DFT results

[PBE0] WMoTe4 (space group #187): calculated largest spacing between adjacent energy levels near the Fermi level = 1.891 eV, calculated HOMO-LUMO energy gap ΔE_HL = 1.891 eV
[DFT (PBE)] In6P4SbAs (space group #6) (remark: doubtful: it includes the strain energy of another functional's geometry): energy of mixing ΔE_mix (reference states: In3P2As and In3P2Sb, both in space group Pm) = 3.719 meV atom⁻¹
[DFT (PBEsol)] YPtGa3 (space group #119), (100) slab, 6.1 Å thick film: E_vac − E_F = 3.98 eV
[HSE06@PBE] Bi2Te2Se (space group R3m), sheet, 2 layers: calculated smallest direct gap = 0.925 eV; vs experiment: bulk Bi2Te2Se (kawazulite, rhombohedral tetradymite-type, R-3m): band gap 0.3 eV (single crystal, 295 K, infrared reflectance with Kramers-Kronig analysis)
[r2SCAN meta-GGA] zinc-blende aluminium arsenide (space group #216), (110) slab, 8.1 Å thick film: electron affinity χ = 4.12 eV; vs experiment: AlAs (zincblende, F-43m): electron affinity 3.5 eV (298 K)
[rVV10] MgSn2GeO4 (space group #6): directional harmonic mean hole mass ⟨1/m_h*⟩⁻¹ = 1.163 m₀, maximum zone-centre phonon frequency ω_max of the modelled cell = 560.1 cm-1
[PET-OMat-S (machine-learned potential)] VCo2Al (space group Fm-3m), neutral Co vacancy, 32-atom cell, from the pure elements: energy of formation = 1.63 eV
[r2SCAN meta-GGA] Cd3ZnS3Se (space group R3m), neutral Cd-on-Zn antisite, 32-atom cell: average displacement of first-nearest-neighbor atoms away from the defect site = 0.175 Å, largest displacement of a host atom = 0.179 Å
[DFT-LDA] TiSe (space group Pnma), (001) surface, 6.2 Å film: calculated band gap = 0.00 eV
[PBE+D3(BJ)] HfZrSe2Te2 (space group #10): volume per atom = 26.4 Å3/atom
[r2SCAN meta-GGA] Zr4CN3 (space group #12), (010) slab, 6.5 Å thick film (remark: doubtful: it includes the strain energy of another functional's geometry): γ_surf = 3.05 J/m^2
[SevenNet-0 (machine-learned potential)] RuFe2 (space group #69), (001) slab, 18.7 Å thick film: γ_surf = 1.99 J/m^2
[PBE+U] MnCoF4 (space group #35), chlorine incorporated on the fluorine sublattice (next to 2 Co and 1 Mn), 1 in every 16 substituted: net spin magnetization integrated over the cell = 0.000 Bohr magnetons, largest single-site spin moment (m_max) = 4.256 Bohr magnetons
[SevenNet-0 (machine-learned potential)] RhCo2 (space group #164), (10-10) slab, 6.7 Å thick film: γ_surf = 1.95 J/m^2
[DFT (PBE)] B2CSe (space group #160), neutral selenium vacancy defect, 28 atoms per supercell: average displacement of first-nearest-neighbor atoms away from the defect site = -0.243 Å, largest displacement of a host atom = 0.325 Å
[rev-vdW-DF2] Sn2WCrS8 (space group #25), ultrathin sheet, 2-layer stack: density of states within about 0.2 eV of the Fermi energy = 0.424 states/eV per atom
[DFT (PBEsol)] fcc cobalt metal, (110) slab, 8.6 Å thick film: γ_surf = 2.90 J/m^2; vs experiment: Co (Fm-3m): mean surface energy 2.282 J/m² (high temperature, near melting point)
[r2SCAN meta-GGA] TaNbC2 (space group #187), (11-20) slab, 3.7 Å thick film (remark: doubtful): E_vac − E_F = 4.00 eV
[DFT (PBEsol)] Hg2ZnTe3 (space group #5), neutral zinc vacancy defect, 24 atoms per supercell: calculated largest spacing between adjacent energy levels near the Fermi level = 0.322 eV, calculated HOMO-LUMO energy gap ΔE_HL = 0.000 eV
[PET-OMAD-S (machine-learned potential)] wurtzite gallium mononitride (space group #186), (10-10) slab, 8.3 Å thick film: γ_surf = 1.69 J/m^2
[DFT (PBE)] BaHgPb (space group #12) (remark: doubtful): density of states within about 0.2 eV of the Fermi energy = 0.240 states/eV per atom
[DFT (PBE)] Ga2NP (space group #156), (11-20) slab, 3.5 Å thick film: ionization energy = 5.47 eV
[r2SCAN meta-GGA] KNi2S2 (space group #139), (101) slab, 7.3 Å thick film (remark: doubtful): net magnetization = 0.39 μB/atom
[DFT (PBEsol)] marcasite-type ruthenium diantimonide (space group #58), silver incorporated on the ruthenium sublattice, 1 in every 8 substituted (remark: doubtful: it includes the strain energy of another functional's geometry): substitutional energy = 1.25 eV
[revTPSS] zirconium silicon sulfide (ZrSiS) (space group #129), hafnium incorporated on the zirconium sublattice, -2.4% biaxial strain in the (001) plane, 1/8 doping: calculated HOMO-LUMO energy gap ΔE_HL = 0.000 eV
[DFT (PBE)] MoSi2-type Ti2Zn (space group #139), (110) slab, 10.6 Å thick film: γ_surf = 1.86 J/m^2
[RPBE] In5GaP4As2 (space group #1), neutral phosphorus vacancy defect (site 2 of 4), 24-atom simulation cell, with respect to the elemental phases (remark: doubtful: it includes the strain energy of another functional's geometry): energy of formation = 1.63 eV
[DFT (PBE)] zinc-blende cadmium(II) telluride (space group #216): maximum zone-centre phonon frequency ω_max of the modelled cell = 138.0 cm-1
[DFT (PBE)] Si2CGe (space group Cm), (010) surface, 8.6 Å film (remark: doubtful: the gap is so narrow that the bands may be crossed or inverted): calculated band gap = 0.10 eV
[rVV10] MnNiCl2Br2 (space group #12), ultrathin sheet, 2-layer stack: cleavage energy E_cl = 0.27 J/m^2
[SevenNet-0 (machine-learned potential)] NiFe (space group #12), (100) slab, 4.1 Å thick film (remark: doubtful): γ_surf = 1.70 J/m^2
[PBE+D3(BJ)] Ga4TeSe3 (space group #156), neutral selenium vacancy defect (site 2 of 3), 32-atom simulation cell, with respect to the elemental phases (remark: doubtful): energy of formation = 3.08 eV